Computed values

At the Boltzmann equation in r2SCAN level, TiPdSn in P63mc (temperature: 300) shows an average lattice thermal conductivity at room temperature (r2SCAN) of 8.27 W/(m K), an average frequency-normalised phonon linewidth at room temperature (Boltzmann transport, r2SCAN) of 0.66 % and a ratio of coherence conductivity κ_c to total lattice thermal conductivity κ_L at room temperature (BTE with the r2SCAN functional) of 2.32 %.
At the r2SCAN meta-GGA level, the (10-1) surface of Pt2SnO6 in Pm (remark: may be polar) shows a surface energy per unit area of 0.8 J/m^2.
At the r2SCAN meta-GGA level, a MoHfKCsN₄(301) slab in P2₁3 shows a surface energy per unit area of 1.4 J/m^2.
According to Boltzmann equation in PET-MAD, on a structure that the potential relaxed and DFT didn't, PbYCuSe3 in Pnma (temperature: 300) has an average fractional linewidth Γ/ω at room temperature from the phonon BTE with an ML potential of 9.65 %.
At the r2SCAN, Reuss's bound at 300 K level, Mg₂BaSi₂O₇ in C2/c shows a r2SCAN-calculated K_Reuss at room temperature of 61.8 GPa.
According to Boltzmann equation in PET-MAD, on a structure that the potential relaxed and DFT didn't, AlScO₃ in Pnma (temperature: 300) has a MLIP-BTE fraction of phonon thermal conductivity arising from intermode tunneling at room temperature of 5.85 %, a four-phonon scattering fraction for heat-carrying phonons at room temperature (BTE, MLIP) of 4.9 %, a thermal-conductivity-weighted median phonon mean free path at room temperature from the BTE with a machine-learning interatomic potential of 38.1 nm, a lattice thermal conductivity along the a axis at room temperature from the Boltzmann transport equation with a machine learning interatomic potential of 11.50 W/(m K), a κ_lat along the b axis at room temperature from the phonon Boltzmann equation with a machine-learned potential of 11.11 W/(m K) and a c-axis lattice thermal conductivity at room temperature from the Boltzmann transport equation with a machine-learned potential of 13.05 W/(m K).
At the HSE06, of the electrons alone, at long wavelengths level, KN₃H in P1 shows a n of 1.454 and a linear birefringence of 0.262.
At the r2SCAN meta-GGA level, CuCo₉Cs₅As₁₀ in I4̄ shows an average volume per atom of 22 Å³ per atom.
At the r2SCAN meta-GGA level, an Au₆Pt₂Pd₁₉O₃₀(100) slab in Immm shows a work function of 5.5 eV.
According to r2SCAN meta-GGA, BeThB₃ in P4/mbm has an enthalpy of formation of -0.5 eV atom⁻¹.
At the r2SCAN meta-GGA level, the (100) surface of Pd4CdSi3 in Pmn21 shows a surface energy per unit area of 1.0 J/m^2.
At the r2SCAN+U level, CuMgS₂O₈ in P2₁/c shows an enthalpy of formation of -1.8 eV atom⁻¹.
According to Boltzmann equation in PET-MAD, on a structure that the potential relaxed and DFT didn't, YAlO3 in P63cm (temperature: 300, grain: 20) has a MLIP-BTE fraction of phonon thermal conductivity arising from intermode tunneling at room temperature of 8.73 %, a four-phonon scattering fraction for heat-carrying phonons at room temperature (BTE, MLIP) of 3.9 %, a thermal-conductivity-weighted median phonon mean free path at room temperature from the BTE with a machine-learning interatomic potential of 27.1 nm, a lattice thermal conductivity along the a axis at room temperature from the Boltzmann transport equation with a machine learning interatomic potential of 7.25 W/(m K), a κ_lat along the b axis at room temperature from the phonon Boltzmann equation with a machine-learned potential of 7.25 W/(m K) and a c-axis lattice thermal conductivity at room temperature from the Boltzmann transport equation with a machine-learned potential of 11.38 W/(m K). As measured, YAlO3 (orthorhombic, Pnma) has a thermal conductivity of 11 W/(m K).
According to optB86b-vdW, GaCuBa₄N₄ in Cmmm has a mass per unit volume of 5.63 g/cm^3, a ΔE vs. competing phases of 64 meV atom⁻¹ and a total DOS at the Fermi energy of 0.33 per eV per atom.
According to r2SCAN with independent particles and HSE06's gap, CdCu₂GeO₄ in P2/m has a difference in optical absorption threshold between polarizations of 0.67 eV, a high-frequency dielectric constant ε_∞ in the independent-particle approximation of 4.75, a maximum theoretical power conversion efficiency (PCE) of a solar absorber layer 500 nm thick of 5.4 % and an α at λ = 589 nm of 0.00 per μm.
At the r2SCAN, with a whole hole level, CoLaO₃ in C2/c shows a position of the first O K-edge XANES peak (full core hole) of 528.7 eV, a first-inflection energy of the oxygen K absorption edge with a full 1s core hole of 528.3 eV and an energy of the strongest O K-edge peak (full core hole) of 534.4 eV.
According to r2SCAN meta-GGA, Sc₄SbS₂ in Cmcm has an average volume per atom of 20 Å³ per atom.
According to HSE06 hybrid DFT, TaCuO₃ in R3̄c (temperature: 300) has a κ_L along c at room temperature (HSE06, phonon BTE) of 6.19 W/(m K).
At the r2SCAN meta-GGA level, Hg₂Lu in P6/mmm shows a mass per unit volume of 13.99 g/cm^3, an E_coh per atom of 2.12 eV atom⁻¹ and a total DOS at the Fermi energy of 0.499 per eV per atom.
According to r2SCAN+U, WScOF₅ in I4/m has a mass per unit volume of 4.50 g/cm^3 and a ΔE vs. competing phases of 23 meV atom⁻¹.
At the HSE06 hybrid DFT level, HgZn2Te3 in Cmc21 shows an enthalpy of formation of -0.5 eV atom⁻¹.
At the HSE06 hybrid DFT level, BaGe₂O₅ in Cmce shows a theoretical bandgap energy of 4.0 eV.
According to HSE06 hybrid DFT, monoclinic Ga₂Se₃ has an average volume per atom of 25 Å³ per atom. Measurements on Ga2Se3 (Cc) find a volume of 24.56 Å³/atom (diffraction).
At the DFT (PBEsol) level, CuLiAs in F4̄3m shows an average volume per atom of 15 Å³ per atom.
At the r2SCAN meta-GGA level, Na5Ca2N in R-3m shows an electrical resistivity of a square nanowire 8 nm wide at room temperature (r2SCAN) of 14.1 uOhm cm.
According to r2SCAN meta-GGA, HfB in Cmcm has a bulk modulus B_0 of 203 GPa.
According to r2SCAN meta-GGA, Sn₂ZnBeAs₄ in I4̄ has a r2SCAN-BTE κ_l ∥ a at room temperature of 19.27 W/(m K), a component of the lattice thermal conductivity tensor along b at room temperature (DFT-r2SCAN, BTE) of 19.27 W/(m K), a κ_ph ∥ c (300 K, BTE, r2SCAN) of 16.63 W/(m K), a mean free path above which phonons carry half of the heat at room temperature (Boltzmann transport, r²SCAN) of 211.3 nm, an isotopically pure average lattice thermal conductivity at room temperature (r2SCAN, BTE) of 19.46 W/(m K) and a relative weight of four-phonon processes in the scattering of heat-conducting phonons at room temperature (r2SCAN Boltzmann transport) of 10.1 %.
At the r2SCAN+D4 level, Zr2TeO6 in P21/c shows an ε_s of 26.
At the r2SCAN meta-GGA level, AlSbO4 in Pbcn shows a mass per unit volume of 5.95 g/cm^3, a ΔE vs. competing phases of 12 meV atom⁻¹ and an E_coh per atom of 5.22 eV atom⁻¹.
According to r2SCAN meta-GGA, Os₂Ta₄C in Fd3̄m has a direction-averaged CLTE at room temperature (full QHA with r2SCAN) of 5.9 ppm/°C, a percentage of the positive CTE contribution offset by negative-Grüneisen modes at room temperature (r2SCAN) of 0.00 % and a per-kelvin thermal expansion mismatch stress on a silicon wafer (using the r2SCAN expansivity) of 1.45 MPa/K.
According to r2SCAN meta-GGA, a cubic perovskite NbSrO₃(100) slab in Pm3̄m (another cut) has a surface energy per unit area of 1.4 J/m^2.
According to strained cells' stresses (r2SCAN), Bi₂Sn₂PbAu₃Pt₂Sc₅ in Imm2 has an input longitudinal modulus for the AMSET calculation of 163 GPa.